DFT results

| Formula | Space group | System | Functional | Remark | Result | expt. |
|---|---|---|---|---|---|---|
| hexagonal CuSe | - | biaxially strained by -2.4% in the (0001) plane | LDA | - | density of states within about 0.4 eV of the Fermi energy 0.274 states/eV per atom; strain-induced change in total energy 17.05 meV atom⁻¹; average in-plane stress (tensile positive) -6.242 GPa | - |
| NbZrHf2O8 | Pmm2, No. 25 | biaxially strained by -1% in the (001) plane | PET-OMAD-S (machine-learned potential) | - | V/N 10.6 Å3/atom | - |
| ZrSiC2 | R3m, No. 160 | ε_[0001] = +1.6%, uniaxial | HSE06@PBE | - | computed direct gap E_g,dir 1.774 eV | - |
| AgYCs2F6 | Fm-3m, No. 225 | biaxially strained by +3% in the (110) plane | PET-MAD-S 1.6 (machine-learned potential) | - | V/N 20.2 Å3/atom | - |
| hexagonal GaN | - | biaxially strained by +0.5% in the (0001) plane | PBE | - | strain-induced change in total energy 0.749 meV atom⁻¹; average in-plane stress (tensile positive) 1.973 GPa | - |
| TiHfGe2 | P21/m, No. 11 | - | PET-MAD-S 1.6 (machine-learned potential) | - | lowest optical-branch frequency at the BZ center (negative for an imaginary mode) 81.53 1/cm | - |
| cubic perovskite ZrBaO3 | - | ε_[111] = -1.2%, uniaxial | revPBE | without LO-TO splitting | highest Γ-point phonon frequency 474 1/cm | unstrained ZrBaO3 (cubic perovskite, Pm-3m): highest zone-centre phonon 516 cm⁻¹ (single crystal, infrared reflectivity with Kramers-Kronig analysis) |
| V2AlC MAX phase | P63/mmc | +3% uniaxial strain along [0001], other dimensions held | PBE | - | density of states within about 0.2 eV of the Fermi energy 0.584 states/eV per atom | - |
| ZnHgSTe | R3m, No. 160 | - | SevenNet-0 (machine-learned potential) | - | VRH shear modulus G 8.70 GPa; Young's modulus (Voigt–Reuss–Hill average) 24.37 GPa; C11 50.82 GPa; C12 31.15 GPa; C13 33.03 GPa; C33 77.16 GPa | - |
| Ag6CuLiO4 | C2, No. 5 | biaxially strained by +1% in the (010) plane | MACE-MPA-0+D3(BJ) (machine-learned potential) | - | strain-induced change in total energy 0.806 meV atom⁻¹; average in-plane stress (tensile positive) 0.914 GPa | - |
| NbSrO3 | Pm-3m, No. 221 | using the SrTiO3 cell parameters | PBE | doubtful | density of states within about 0.2 eV of the Fermi energy 0.211 states/eV per atom | - |
| MnKRbF5 | C2/m, No. 12 | - | PBE+U | - | V/N 17.0 Å3/atom | - |
| Pb2HfNbO6 | Fm-3m | - | PBEsol | - | V/N 13.6 Å3/atom | - |
| VNbN2 | Pmm2, No. 25 | biaxially strained by +0.8% in the (001) plane | SevenNet-l3i5 (machine-learned potential) | - | strain-induced change in total energy 2.149 meV atom⁻¹; average in-plane stress (tensile positive) 4.195 GPa | - |
| VPtS2Se2 | C2/m | +1% uniaxial strain along [001] | r²SCAN+rVV10 | - | computed electronic band gap 0.00 eV | - |
| TaV2MoO6 | R3 | -0.5% uniaxial strain along [0001] | PBEsol | - | density of states within about 0.2 eV of the Fermi energy 0.427 states/eV per atom; spin polarisation near the Fermi level 75.93 %; largest atomic spin magnetic moment 1.485 Bohr magnetons | - |